| Compound | Symmetry | System | Functional | E_f [eV/atom] | observed |
|---|---|---|---|---|---|
| Bi2Tl2Te | R-3m, no. 166 | - | r2SCAN meta-GGA | -0.19 | - |
| Au2SbO3 | P21/c, no. 14 | - | r2SCAN+rVV10 | -0.84 | - |
| La2Si3 | Fmmm, no. 69 | - | r2SCAN meta-GGA | -0.76 | - |
| Ir5Ba3O15 | P4/mbm, no. 127 | - | r2SCAN meta-GGA | -1.44 | - |
| SnGeO4 | P-421m, no. 113 | - | r2SCAN+rVV10 | -1.89 | - |
| HfZn4N4 | P1, no. 1 | - | r2SCAN meta-GGA | -0.45 | - |
| HfCu2O3 | P-1, no. 2 | - | r2SCAN meta-GGA | -2.06 | - |
| Mg3KCs2P3 | P4/nmm, no. 129 | - | r2SCAN+rVV10 | -0.81 | - |
| PdMn3F8 | R-3, no. 148 | - | r2SCAN+U | -2.57 | - |
| In3AsS6 | C2/c, no. 15 | - | r2SCAN+rVV10 | -0.60 | - |
| Al2NiFe | P4/mmm, no. 123 | - | r2SCAN meta-GGA | -0.47 | AlFe0.5Ni0.5 (alloy, Pm-3m): formation enthalpy -89 kJ/mol (high-temperature direct synthesis calorimetry) |
| TcVO4 | I41md, no. 109 | no spin | r2SCAN+U | -2.04 | - |
| Rh2Nb2B3 | Pc, no. 7 | - | r2SCAN meta-GGA | -0.68 | - |
| Li4O3 | Pm, no. 6 | - | r2SCAN meta-GGA | -1.70 | - |
| Cr2N | P-31m | - | r2SCAN meta-GGA | -0.44 | formation enthalpy -105.34 kJ/mol (298 K) |
| W2MoN5 | P31m | - | r2SCAN meta-GGA | -0.46 | - |
| AlIrTaLi | F-43m, no. 216 | - | r2SCAN meta-GGA | -0.75 | - |
| Re8Ir8Cu7AgS32 | I-42m, no. 121 | - | HSE06 hybrid DFT | -0.56 | - |
| Sr2Ge3 | C2/m | - | r2SCAN meta-GGA | -0.61 | - |
| IrI2Br2 | P-1, no. 2 | - | r2SCAN+rVV10 | -0.25 | - |
| Cr3BO6 | Pnma, no. 62 | - | r2SCAN+U | -2.44 | - |
| URb2O4 | I4/mmm, no. 139 | - | HSE06 hybrid DFT | -2.76 | formation enthalpy -1922.7 kJ/mol (298.15 K, solution calorimetry) |
| SnHf2O6 | P21/c, no. 14 | - | r2SCAN+rVV10 | -3.18 | - |
| CuFe2Cl6 | Cc | - | r2SCAN+U+rVV10 | -0.95 | - |